First-principles data

In4TeSe2S in R3m | PBE+D3(BJ) | formation energy -0.43 eV atom⁻¹
Ti3V2Ge3 in P6_3/mcm, No. 193 | r2SCAN | electronic DOS in a window of about ±0.4 eV centered on the Fermi energy 0.671 states/eV per atom
HfSiC2 in P6_3mc, No. 186 | PET-OMAD-S (machine-learned potential) | single-crystal elastic constant C44 25.35 GPa | νH 0.355 | aggregate compressional wave velocity VP 5.704 km s⁻¹ | S-wave velocity of the polycrystalline material 2.701 km s⁻¹ | θD^el 384.2 K
GeSSe in P1, No. 1 | r2SCAN | CBM effective mass 0.46 mₑ
Sc7InN8 in C2/m, +1% biaxial strain in the (010) plane | PET-MAD-S 1.6 (machine-learned potential) | mean atomic volume 11.6 Å3/atom
ordered Cd0.5Hg0.5Se in P3m1, No. 156, +1.2% uniaxial strain along [1-100] | PBE | strain averaged over the two transverse directions -0.428 %
Ga5SbAs6 in P3m1, No. 156 | PW91 | calculated electronic band gap 0.00 eV
RhPtCuAl in F-43m, at 9 GPa | PBEsol | mean atomic volume 13.2 Å3/atom
ScBa2BiO6 in P4/mmm, No. 123, +4.5% biaxial strain in the (001) plane | PBEsol | strain perpendicular to the (001) plane -2.062 %
ThSb2 in P4/nmm, No. 129 | PBEsol | mean atomic volume 28.6 Å3/atom [measured: volume 28.97 Å³/atom (diffraction)]
ordered TlMg0.5Zn0.5H3 in Fm-3m, No. 225 | PET-OMat-S (machine-learned potential) | mean atomic volume 12.7 Å3/atom
NaLaZr2O6 in Cm, No. 8 | MACE-MPA-0+D3(BJ) (machine-learned potential) | formation energy -3.32 eV atom⁻¹
ordered Cs0.5Rb0.5InCl3 in F-43m, No. 216 | r2SCAN | CBM effective mass 0.33 mₑ
Ni2V2N in P4/mmm, No. 123 | SevenNet-0 (machine-learned potential) | formation energy -0.42 eV atom⁻¹
NbReS2Se2 in P-6m2, +1.5% biaxial strain in the (0001) plane | PBE+D3(BJ) | mean atomic volume 19.7 Å3/atom
wurtzite InSb, +3.6% biaxial strain in the (11-20) plane, other dimensions held | PET-OMAD-S+D3(BJ) (machine-learned potential) | lowest zone-center optical phonon frequency (negative if imaginary) 31.37 cm^-1
α-W, -0.5% biaxial strain in the (110) plane | EAM (force field) | mean atomic volume 15.4 Å3/atom [measured: unstrained W (Im-3m): volume 15.85 Å³/atom (diffraction)]
MoReS4, nanosheet, +1.5% biaxial strain in its plane | PBE | vacuum work function 4.43 eV
cubic PbTiO3 in Pm-3m, No. 221, at 4 GPa | PBE | calculated electronic band gap 1.64 eV
K5SrCaP3 in I-4m2, No. 119 | SCAN (remark: doubtful: it includes the strain energy of another functional's geometry) | formation energy -0.65 eV atom⁻¹
alpha-Ti, +0.5% uniaxial strain along [1-100] | PBE | electronic DOS in a window of about ±0.2 eV centered on the Fermi energy 1.087 states/eV per atom | total energy per atom referenced to zero strain 0.169 meV/atom | uniaxial stress (tension positive) 0.595 GPa
LiLuCr2O6 in Pmn21 | r2SCAN | calculated band gap on the k-point mesh, which may exceed the true gap (0 if below 0.1 eV) 0.14 eV
MgV6Ge6 in P6/mmm | PBE | mean atomic volume 15.5 Å3/atom
hcp Cd in P6_3/mmc, No. 194, +2% biaxial strain in the (0001) plane | LDA | lowest zone-center optical phonon frequency (negative if imaginary) 41.55 cm^-1
ordered Nb0.25Ta0.75Si in Pmmm, No. 47 | PBEsol | mean atomic volume 15.4 Å3/atom
CoNiAl2 in P4/mmm, No. 123, at 4.5 GPa | PBEsol | (V − V0)/V0 -2.324 %
ordered Hf0.25Zr0.75O2 in Pmm2, No. 25, +2% biaxial strain in the (001) plane | vdW-DF-cx | calculated electronic band gap 3.64 eV
Nb4Co7Cu in P2/m, No. 10, +1.5% uniaxial strain along [001] | SevenNet-0 (machine-learned potential) | mean atomic volume 12.9 Å3/atom
Al6Se5S, nanosheet, +2% biaxial strain in its plane | HSEsol | calculated minimum direct band gap 2.682 eV
ordered KTa0.5Nb0.5O3 in Fm-3m, No. 225 | r2SCAN (remark: doubtful: two programs disagree under PBEsol) | lowest zone-center optical phonon frequency (negative if imaginary) -139.0 cm^-1
TiCrAlC in P3m1, No. 156 | r2SCAN | electronic DOS in a window of about ±0.4 eV centered on the Fermi energy 0.594 states/eV per atom
AlB4N4P in R3m, No. 160 | MACE-MPA-0 (machine-learned potential) | formation energy -0.69 eV atom⁻¹